Task: estimate the HSE06+D3(BJ) result for C10H4P2S2 in P21/c.
Answer: computed energy band gap 0.00 eV

Q: What does GFN1-xTB (tight binding) give for SnPb7Se4Te4 in Pm (-1.6% (010) biaxial strain)?
A: The ΔE vs. the undeformed cell is 6.791 meV atom⁻¹ and the average in-plane stress (σxx + σyy)/2 (tensile > 0) is -2.439 GPa.

Q: What does DFT-PBEsol give for WAs in I41md (on the lattice of TaAs)?
A: The lowest Γ-point phonon frequency excluding acoustic modes (imaginary reported as negative) is 90.29 cm⁻¹.

Q: What does SOGGA give for delafossite RhPdO2 (-1.6% axial strain in the [0001] direction)?
A: The density of states N(E) averaged over approximately EF ± 0.2 eV is 0.159 states/eV per atom, the mean carrier speed at the Fermi energy is 5.531 10⁵ m/s, the ΔE vs. the undeformed cell is 2.700 meV atom⁻¹ and the axial stress under uniaxial loading (tensile positive) is -4.584 GPa.

Q: What does vdW-DF-cx give for GeSnO3 in R3m?
A: The computed Eg (direct) is 1.652 eV.

Task: estimate the HSE06+D3(BJ) result for C4Se6 in P2_1/c.
Answer: computed energy band gap 1.82 eV

Q: What does MACE-MPA-0 (machine-learned potential) give for Sc5RhPd4 in P4/mmm (-1% biaxial strain in the (100) plane)?
A: The ΔE vs. the undeformed cell is 1.421 meV atom⁻¹ and the average in-plane stress (σxx + σyy)/2 (tensile > 0) is -1.264 GPa.

Task: estimate the DFT-PBEsol result for Zr5Pt3 in P-4m2.
Answer: computed energy band gap 0.00 eV
When Zr5Pt3 (P63/mcm) is measured, the band gap is 0 eV (a metal, no gap).